Calculated properties

| crystal | symmetry | system | theory | remark | result | experimental value |
|---|---|---|---|---|---|---|
| HfZrO4 | No. 166 | constrained to the HfTiO4 lattice | TPSS | - | hole effective mass (harmonic mean over directions) 0.691 m0 | - |
| In3GaTe4 | P3m1 | -3% biaxial strain in the (0001) plane | PBE+D3(BJ) | - | hole effective mass (harmonic mean over directions) 0.180 m0; E(ε) − E(0) 13.89 meV atom⁻¹; mean biaxial stress (tension positive) -2.212 GPa | - |
| HfGeSi2O8 | No. 25 | - | r2SCAN+rVV10 | - | hole effective mass (harmonic mean over directions) 2.797 m0 | - |
| BN | No. 194 | +1% (0001) biaxial strain | non-SCC DFTB+LJ (tight binding) | doubtful | hole effective mass (harmonic mean over directions) 1.008 m0 | - |
| calcite-type ScBO3 | - | - | AM05 | doubtful | hole effective mass (harmonic mean over directions) 1.642 m0 | - |
| HfZr2TiO8 | Pm | +1.2% uniaxial strain along [100] | GGA-PBE | - | hole effective mass (harmonic mean over directions) 2.927 m0; E(ε) − E(0) 0.526 meV atom⁻¹; applied uniaxial stress (σ > 0 for tension) 0.715 GPa | - |
| double perovskite Cs2NaLaCl6 | - | - | GGA-PBEsol | doubtful | hole effective mass (harmonic mean over directions) 2.060 m0 | - |
| InAlO3 | R3c | -0.75% uniaxial strain along [1-100] | LDA | - | hole effective mass (harmonic mean over directions) 2.642 m0 | - |
| cubic SrTiO3 | No. 221 | -4.5% equibiaxial strain in (111), other strain components zero | RPBE | - | hole effective mass (harmonic mean over directions) 1.117 m0 | - |
| omeiite (OsAs2) | No. 58 | +1% (010) biaxial strain | GGA-PBEsol | - | hole effective mass (harmonic mean over directions) 1.164 m0; E(ε) − E(0) 4.155 meV atom⁻¹; mean biaxial stress (tension positive) 3.904 GPa | - |
| SnSi3O8 | No. 12 | +1% equibiaxial strain in (100), other strain components zero | r²SCAN | - | hole effective mass (harmonic mean over directions) 1.347 m0; E(ε) − E(0) 3.535 meV atom⁻¹; mean biaxial stress (tension positive) 6.992 GPa | - |
| anatase TiO2 | No. 141 | -1.5% (100) biaxial strain | GFN1-xTB (tight binding) | doubtful | hole effective mass (harmonic mean over directions) 1.180 m0 | unstrained TiO2 (anatase, I41/amd): hole mass = 0.8 m_e (298 K) |
| Li2CdSiO4 | No. 12 | +2.4% equibiaxial strain in (001), other strain components zero | GGA-PBEsol | - | hole effective mass (harmonic mean over directions) 1.311 m0; E(ε) − E(0) 7.721 meV atom⁻¹; mean biaxial stress (tension positive) 5.437 GPa | - |
| CdZnTe2 | P-4m2 | +2.4% biaxial strain in the (110) plane | PBE+D3(BJ) | - | hole effective mass (harmonic mean over directions) 0.149 m0; E(ε) − E(0) 4.861 meV atom⁻¹; mean biaxial stress (tension positive) 1.036 GPa | - |
| HfPtS4 | No. 10 | -1.2% (100) biaxial strain | rev-vdW-DF2 | - | hole effective mass (harmonic mean over directions) 0.590 m0; E(ε) − E(0) 2.824 meV atom⁻¹; mean biaxial stress (tension positive) -1.798 GPa | - |
| InGa2BN4 | No. 8 | pressure: 20 GPa | PBE+D3(BJ) | - | hole effective mass (harmonic mean over directions) 0.538 m0 | - |
| Pb4SSeTe2 | No. 6 | - | rev-vdW-DF2 | doubtful | hole effective mass (harmonic mean over directions) 0.143 m0 | - |
| MoW3S6Se2 | No. 8 | -1.6% [001] uniaxial strain | rev-vdW-DF2 | - | hole effective mass (harmonic mean over directions) 0.724 m0 | - |
| In2GaAl2N5 | R3m | - | rVV10 | - | hole effective mass (harmonic mean over directions) 0.332 m0 | - |
| RbAgSe | No. 139 | - | PW91 | - | hole effective mass (harmonic mean over directions) 1.109 m0 | - |
| YLuSi2O7 | No. 5 | -1.6% (001) biaxial strain | GGA-PBE | doubtful | hole effective mass (harmonic mean over directions) 2.829 m0 | - |
| SnSi4Ge5 | I-4 | -1% uniaxial strain along [100] | r²SCAN | - | hole effective mass (harmonic mean over directions) 0.154 m0; E(ε) − E(0) 0.892 meV atom⁻¹; applied uniaxial stress (σ > 0 for tension) -1.185 GPa | - |
| Zn6S5Se | No. 156 | -2% (0001) biaxial strain | GLLB-SC | - | hole effective mass (harmonic mean over directions) 0.452 m0 | - |
| PbGe3Se4 | No. 6 | - | GLLB-SC | - | hole effective mass (harmonic mean over directions) 0.504 m0 | - |
| Sn2PO4Cl | No. 40 | +1.6% equibiaxial strain in (001), other strain components zero | GGA-PBEsol | - | hole effective mass (harmonic mean over directions) 0.696 m0; E(ε) − E(0) 1.874 meV atom⁻¹; mean biaxial stress (tension positive) 1.379 GPa | - |
| Ba2ZrPbO6 | No. 87 | - | r²SCAN | doubtful | hole effective mass (harmonic mean over directions) 1.866 m0 | - |
| InS | - | isolated sheet, both in-plane lattice constants changed by -0.5% | PW91 | - | hole effective mass (harmonic mean over directions) 0.591 m0; E(ε) − E(0) 0.296 meV atom⁻¹; average in-plane stress (tensile positive) -0.179 N/m | - |
| Sn2TiS5Se | P3m1 | - | GLLB-SC | - | hole effective mass (harmonic mean over directions) 0.591 m0 | - |
| γ-InSe | No. 160 | +1.6% [11-20] uniaxial strain | GLLB-SC | - | hole effective mass (harmonic mean over directions) 0.154 m0 | unstrained InSe (3-layer polytype, R3m): hole mass = 0.73 m_e (in the basal plane, photoluminescence of acceptor levels) |
| CsLiTaNbO6 | No. 160 | - | r²SCAN | - | hole effective mass (harmonic mean over directions) 1.753 m0 | - |
| Mg2CdZn5Se8 | No. 160 | -3% equibiaxial strain in (0001), other strain components zero | GGA-PBEsol | - | hole effective mass (harmonic mean over directions) 0.429 m0; E(ε) − E(0) 19.01 meV atom⁻¹; mean biaxial stress (tension positive) -4.460 GPa | - |
| Sn3SiO8 | No. 10 | - | GGA-PBE | - | hole effective mass (harmonic mean over directions) 1.675 m0 | - |